Simulation summary

With r2SCANh, we obtain for monoclinic AgMg<sub>23</sub>Cd<sub>7</sub>GaO<sub>32</sub> (Cm) a theoretical band gap of 2.42 eV. Calculations on hexagonal Be<sub>3</sub>N<sub>2</sub> (P6<sub>3</sub>/mmc) with HSE06 hybrid DFT yield a theoretical band gap of 4.65 eV. Measurements on Be3N2 (Ia-3) find a band gap of 3.8 eV (film, ellipsometry). With rev-vdW-DF2, we obtain for 3R-TaS<sub>2</sub> a theoretical band gap of 0.00 eV. With HSE06 hybrid DFT, we obtain for MgZn7Sc4Ti8Ta4O40 (P2) a theoretical band gap of 4.20 eV. Calculations on BaYPd4Ge2Si2 (P4/mmm) with r2SCAN meta-GGA yield a theoretical band gap of 0.00 eV. With r2SCAN meta-GGA, we obtain for tetragonal Ru<sub>2</sub>Al<sub>2</sub>Ge (I4/mmm) a theoretical band gap of 0.00 eV. Calculations on orthorhombic Rb<sub>3</sub>Mg<sub>3</sub>CH<sub>3</sub>Cl<sub>8</sub> (Pmm2) with HSE06 hybrid DFT yield a theoretical band gap of 4.63 eV. With HSE06 hybrid DFT, we obtain for orthorhombic BaThS<sub>3</sub> (Pnma) a theoretical band gap of 2.90 eV. With HSE06 hybrid DFT, we obtain for tetragonal LiCuHgSiS<sub>4</sub> (I-4) a theoretical band gap of 2.18 eV. With HSE06 hybrid DFT, we obtain for monoclinic Bi<sub>14</sub>Mo<sub>5</sub>O<sub>36</sub> (C2) a theoretical band gap of 3.64 eV. With HSE06 hybrid DFT, we obtain for tetragonal Ba<sub>3</sub>Sn<sub>2</sub>O<sub>7</sub> (I4/mmm) a theoretical band gap of 3.61 eV. Calculations on monoclinic CuMgBeAlS<sub>4</sub> (Pc) with r2SCAN meta-GGA yield a theoretical band gap of 3.34 eV.